First-principles data

a BaAg2GeS4(0 0 1) slab (space group I-42m, tetragonal) (outermost layer a half-occupied layer of Ag, subsurface 2 S, from the bulk band edges) was studied in r2SCAN, where its ionisation energy equals 5.0 eV. Within r2SCAN, a dilute Ti solute on Mn's site in AlB2-type MnB2 (space group P6/mmm) (remark: with a chemical potential of -0.86 eV for the replaced atom) is found to have a dissolution energy from the elemental solute of -2.44 eV. As measured, YSe (Fm-3m) has a volume of 23.76 Å³/atom (diffraction). Within r2SCAN, rock-salt YSe (space group Fm-3m) is found to have a V/N of 24 Å³ per atom. A substitutional Ca impurity at the Al site neighboring a substitutional Cl impurity at the O site in corundum (aluminum(III) oxide) was studied in r2SCAN, where its pairing energy (positive means attraction) for Ca_Al^+ + Cl_O^+ -> (Ca_Al–Cl_O)^2+ equals 0.49 eV, its pairing energy (positive means attraction) for Ca_Al^0 + Cl_O^+ -> (Ca_Al–Cl_O)^+ equals 0.85 eV and its pairing energy (positive means attraction) for Ca_Al^- + Cl_O^+ -> (Ca_Al–Cl_O)^0 equals 1.05 eV. Within r2SCAN, an excess electron self-trapped as a small polaron in AgCu3O2 (space group R-3m, rhombohedral) (remark: no self-trapped carrier was found) is found to have a self-trapping energy of 0.00 eV. Within r2SCAN, a dilute Se impurity in cubic dititanium carbide (remark: it replaces C) is found to have an E_sol at the solubility limit of 2.42 eV and a solute relaxation volume of 11.8 Å³ per solute atom. Within r2SCAN+rVV10, the (101) surface of Cs2PdI2Br4 (space group I4/mmm) (ending in half a plane of I over Cs, from the bulk band edges) is found to have an ionisation energy of 5.7 eV. Within HSE06, a BaCr(PO4)2(1 1 -2) slab (space group C2/m, monoclinic) (outermost layer O, subsurface O and 2 O, from the bulk band edges) is found to have an ionisation energy of 8.9 eV.